According to GAM, Ba<sub>2</sub>P in I4<sub>1</sub>/amd has a bulk modulus B<sub>0</sub> of 17 GPa. At the LDA level, indium orthotantalate (InTaO<sub>4</sub>) in I4<sub>1</sub>md shows a theoretical lowest direct bandgap of 2.582 eV. According to PBEsol, BaYTe2F in P4/mmm has a V/N of 30.8 Å³/atom. According to r2SCAN+rVV10, ZrW<sub>2</sub>S<sub>5</sub>Se in Cm (+2.25% equibiaxial strain in (001)) has a V/N of 21.0 Å³/atom. At the HISS level, MgLu<sub>2</sub>HfO<sub>6</sub> in R-3 (fixed MgLa<sub>2</sub>HfO<sub>6</sub> cell) shows a theoretical E<sub>gap</sub> of 6.17 eV. According to MACE-MPA-0 (machine-learned potential), TiRhCu<sub>2</sub> in P4/nmm has a V/N of 13.8 Å³/atom. At the MN12-SX level, Ir<sub>3</sub>Li in P4/mmm (fixed Ir<sub>3</sub>Zn cell) (remark: doubtful) shows a DOS within ~0.2 eV of E<sub>F</sub> of 0.537 states/eV per atom. According to optB86b-vdW, BiGaTeO<sub>6</sub> in P312 has a V/N of 13.0 Å³/atom. According to WC, HfZr<sub>2</sub>TaN<sub>4</sub> in P3m1 has a theoretical E<sub>gap</sub> of 0.00 eV. According to r2SCAN, KMgCuSe<sub>2</sub> in P2/c has an electron effective mass m* of 0.37 m_e. At the PET-OMAD-S (machine-learned potential) level, BiPO4 in Cmcm (at 8 GPa) shows a V/N of 12.4 Å³/atom. Experiment gives BiPO4 (P21/m) at ambient pressure a volume of 13.44 Å³/atom (diffraction). At the LDA level, InGa<sub>2</sub>N<sub>2</sub>As in P3m1 ((10-10) in-plane biaxial strain of +3.6%, no out-of-plane cell relaxation) shows a theoretical E<sub>gap</sub> of 0.00 eV.